crystal, space group, system, theory, remark, result, expt.
trigonal barium disilicide, No. 164, 2 GPa, DFT (PBEsol), without LO-TO splitting, highest-frequency Γ mode without LO–TO splitting 437 cm^-1, "BaSi2 (orthorhombic, Pnma): highest zone-centre phonon = 486 cm⁻¹ (film, Raman microscopy)"
Cs2PbClI4Br, I4mm, -, r2SCAN meta-GGA, -, mean density of states in a window of roughly ±0.4 eV centred on E_F 0.324 states/eV per atom; maximum zone-centre phonon frequency ω_max of the modelled cell 212.1 cm^-1, -
CuMgKSe2, No. 13, 6 GPa, r2SCAN+SOC, -, atomic volume 21.9 Å³ per atom, -
ZrPtS2Se2, P-3m1, -, rVV10, -, lowest q = 0 optical phonon frequency ν_opt (minus sign if imaginary) 28.09 cm^-1, -
AuLaO2, No. 166, -, HSE06 hybrid DFT, -, calculated VBM–CBM gap 3.76 eV, -
BaBiSbO6, P312, -, r2SCAN meta-GGA, -, calculated VBM–CBM gap 2.36 eV, -
ZnCuNiLu, No. 160, -, r2SCAN meta-GGA, -, room-temperature resistivity 12.3 uOhm cm, -
BiNaSTe, No. 160, -, r2SCAN meta-GGA, -, cell parameter a 4.255 angstrom; lattice constant c 21.62 angstrom; ρ 5.754 g/cm³; average nearest-neighbor distance 2.953 angstrom, -
B2CS, No. 122, -, r2SCAN meta-GGA, -, formation energy from the elements -0.26 eV per atom, -
Ni2In-type AlZr2, -, -, HSE06 hybrid DFT, -, formation energy from the elements -0.40 eV per atom, -
VCsS2, No. 15, uniaxially strained by -2% along [010], HSE06 hybrid DFT, -, total magnetic moment per atom 0.00 μB per atom, -
AlZnAgTi, No. 47, -, r2SCAN meta-GGA, -, formation energy from the elements -0.18 eV per atom, -
ordered Mg0.5Zn0.5S, No. 33, (001) plane strained biaxially by +0.5%, PET-OMat-S (machine-learned potential), -, total energy per atom referenced to zero strain 0.365 meV per atom; direction-averaged in-plane stress σ_ip (positive for tension) 0.538 GPa, -
stannite HgCu2GeTe4, No. 121, -, r2SCAN meta-GGA, "doubtful: differences from other cells or methods may come from unequal k-meshes, smearings or other settings", lowest q = 0 optical phonon frequency ν_opt (minus sign if imaginary) 36.30 cm^-1, -
K4ZnSb2, R-3m, +2% biaxial strain in the (10-10) plane, r2SCAN meta-GGA, -, atomic volume 44.1 Å³ per atom, -
Ba2Ni2SnSbGe4, Amm2, -, r2SCAN meta-GGA, -, formation energy from the elements -0.45 eV per atom, -
AgNa2AsSe4, No. 82, -, DFT (PBEsol), -, harmonic average of the effective mass of holes over crystal directions 1.548 m_0; elastic stiffness c11 47.19 GPa; elastic stiffness c12 27.31 GPa; elastic stiffness c13 19.05 GPa; elastic stiffness c33 26.61 GPa, -
Sc2Te2O6ClF, No. 6, -, r2SCAN+D3(BJ), -, ⟨ε_∞⟩ 3.442; mean long-wavelength refractive index 1.855, -
Li3Cl2At, Imm2, +1.2% biaxial strain in the (001) plane, DFT (PBEsol), -, calculated direct band gap 3.315 eV, -
ordered Sr0.5Ca0.5, No. 166, lattice fixed to that of BaCa, HSE06 hybrid DFT, -, calculated VBM–CBM gap 0.00 eV, -
monoclinic yttria, -, uniaxially strained by +0.75% along [100], HSE06 hybrid DFT, -, calculated direct band gap 5.834 eV; total energy per atom referenced to zero strain 0.328 meV per atom; uniaxial stress (tension positive) 1.029 GPa, "unstrained Y2O3 (cubic, Ia-3): band gap = 5.6 eV"
In3BN2As2, No. 8, -, DFT (PBEsol), -, formation energy from the elements 0.07 eV per atom, -
LaCaS2, No. 166, -, DFT (PBEsol), -, elastic stiffness c13 55.70 GPa; elastic stiffness c33 108.4 GPa; elastic stiffness c44 59.82 GPa; Drude plasma energy ħω_p averaged over directions 4.096 eV; in-plane Drude plasma frequency 4.263 eV; intraband plasma frequency ω_p (E ∥ c) 3.739 eV, -
C54 titanium digermanide, -, (001) plane strained biaxially by +0.5%, PBEsol+DMFT, -, largest persistent d-electron local moment in the paramagnet 0.087 Bohr magnetons; largest unscreened (instantaneous) d-shell local moment 1.638 Bohr magnetons; QP mass enhancement 1.115, -
Sn2InAg, No. 25, -, HSE06 hybrid DFT, doubtful: it relaxed to a cell whose proportions differ from the given one's by over 8%, atomic volume 24.5 Å³ per atom, -
TlMgRbF4, No. 107, -, DFT (PBEsol), -, formation energy from the elements -2.80 eV per atom, -
carbon disulphide, No. 64, 6 GPa, DFT-LDA, without LO-TO splitting, highest-frequency Γ mode without LO–TO splitting 1541 cm^-1, CS2 (Cmce) at ambient pressure: highest zone-centre phonon = 1530 cm⁻¹ (ATR infrared)
MgPt5, Cmmm, +0.75% uniaxial strain along [100], DFT (PBEsol), -, atomic volume 15.0 Å³ per atom, -
Nb2TiSiC4, P3m1, +4.5% shear strain between [1-100] and [0001], DFT (PBEsol), -, mean density of states in a window of roughly ±0.2 eV centred on E_F 0.401 states/eV per atom; total energy per atom referenced to zero strain 4.895 meV per atom; τ_shear 2.915 GPa, -
PbBrI, R-3m, -1% biaxial strain in the (0001) plane, DFT-LDA, -, lowest q = 0 optical phonon frequency ν_opt (minus sign if imaginary) 17.93 cm^-1, -
NaIrSe2, R3m, -, DFT (PBEsol), -, electron effective mass m* 0.26 m_0, -
GaNiZr4, No. 97, -, DFT (PBEsol), -, atomic volume 18.7 Å³ per atom, -